First-principles data

According to DFT (LDA), AuCu4In3 (space group P-6m2) (remark: doubtful: it includes the strain energy of another functional's geometry) has a formation energy of 0.2 eV per atom. Experiment gives Sb (Pm-3m) a volume of 31.55 Å³/atom (diffraction). At the LAK level, Sb (space group Pm-3m) shows a volume of 32 Å³ per atom.